With r2SCAN, we obtain for Sn2GeSe3 (P3m1) (+0.8% biaxial strain in the (11-20) plane) a strain energy of 0.659 meV per atom and an average of the two in-plane principal stresses (tension taken as positive) of 0.478 GPa.
Calculations on high-pressure δ-divanadium pentoxide ((010) in-plane biaxial strain of +4.5%) with r2SCAN yield a cell parameter a of 12.38 Å, a b of 4.503 Å, a cell length c of 5.584 Å, a mass density of 3.997 g cm⁻³, a nearest-neighbor distance averaged over all atoms of 1.688 Å and a minimum first-shell coordination distance d_min of O of 1.629 Å. Experimentally, V2O5 (C2/c) has a = 11.964, b = 4.699, c = 5.325 Å (powder, on the paper's own axes). Experimentally, unstrained V2O5 (Pmmn) has a density of 3.34 g/cm³.
Calculations on Cd4Zn3Se7 (R3m) with Stillinger-Weber (force field) yield a mean atomic volume of 25.4 Å³/atom.
With OFR2, we obtain for PdIn (R-3m) a N(E) within ~0.4 eV of E_F of 0.342 states/eV per atom.
With PBEsol, we obtain for Al2O3 (aluminum(III) oxide) (Pnma) a frequency of the lowest Γ-point optical mode (negative values denote imaginary frequencies) of -31.60 cm^-1, a direction-averaged optical dielectric constant of 2.939 and a long-wavelength refractive index n_∞ averaged over polarisation directions of 1.714. Experiment gives Al2O3 (phase not stated) an electronic permittivity of 3.1 (from n squared) and a refractive index of 1.77 (artificial alumina, 99.98% pure).
With LAK, we obtain for MnV4W (F-43m) a total magnetic moment per atom of 0.28 μ_B/atom.
Calculations on TaNbSi2C4 (P3m1) (biaxially strained by -4.5% in the (10-10) plane, cell otherwise fixed) with HSE06 (remark: doubtful) yield a N(E) within ~0.2 eV of E_F of 0.250 states/eV per atom.
With GW (G₀W₀@HSE06), we obtain for InAl3P4 (P-4m2) a computed bandgap of 2.53 eV.
Calculations on Sn2Ge2SSe3 (Pm) ((001) in-plane biaxial strain of +1%) with rVV10 yield a frequency of the lowest Γ-point optical mode (negative values denote imaginary frequencies) of 26.93 cm^-1.
With r2SCAN, we obtain for AgIn2 (R-3m) (remark: without LO-TO splitting) a highest optical phonon frequency at Γ of 115 cm^-1.
Calculations on MgTiZnGa (Pmmm) with HSE06 yield an E_form of -0.26 eV atom⁻¹.
Calculations on Al4NP3 (P3m1) with PBEsol yield a bulk modulus of 98 GPa.
Calculations on CsRbPb2STe2 (Cm) with r2SCAN yield an E_form of -0.85 eV atom⁻¹.
Calculations on Ir3CuAl4 (P4/mmm) (in the Co3CuAl4 lattice) with WC yield a N(E) within ~0.2 eV of E_F of 0.192 states/eV per atom.
Calculations on LaAu2Zn3 (P6/mmm) (on the lattice of LaRh2Zn3) with PBEsol yield a room-temperature resistivity of 24.1 μΩ-cm.
With r2SCAN, we obtain for InAl4P5 (I-4) a mass density of 2.932 g cm⁻³, a nearest-neighbor distance averaged over all atoms of 2.385 Å, a cell parameter a of 8.774 Å, a cell length c of 5.556 Å and a P-site bond length averaged over the 4 nearest neighbours of 2.406 Å.
Calculations on InAu2Sb (Pmmm) with LDA yield a mean Fermi speed of 10.56 10⁵ m/s.
Calculations on AgInSTe (I212121) with HSE06 yield a largest normal-mode wavenumber at the simulation cell's Brillouin-zone center of 294.4 cm^-1.
Calculations on Sn2S3 (ditin trisulfide) (P-3m1) (in the Sn2Se3 lattice) with rVV10 yield a nearest-neighbor distance averaged over all atoms of 2.749 Å and a mean first-shell distance at the S site of 2.818 Å.
With r2SCAN, we obtain for Sc2SnSe (R-3m) (remark: doubtful: it relaxed to a cell whose proportions differ from the given one's by over 8%) a bulk modulus of 70 GPa.
Calculations on Na2RaSnSe4 (I-42m) with r²SCAN+D3(BJ) yield an effective mass of electrons of 0.28 m0.
Calculations on Ba2Ni2Pt (P-3m1) with PET-OMat-S (machine-learned potential) yield a mean atomic volume of 30.5 Å³/atom.
With r2SCAN, we obtain for SrAlF6 (Fm-3m) ((001) in-plane biaxial strain of +3.6%) a N(E) within ~0.2 eV of E_F of 1.766 states/eV per atom, a strain energy of 17.65 meV per atom and an average of the two in-plane principal stresses (tension taken as positive) of 3.685 GPa.
With LDA, we obtain for Au2CuSn (Pm) a N(E) within ~0.2 eV of E_F of 0.325 states/eV per atom.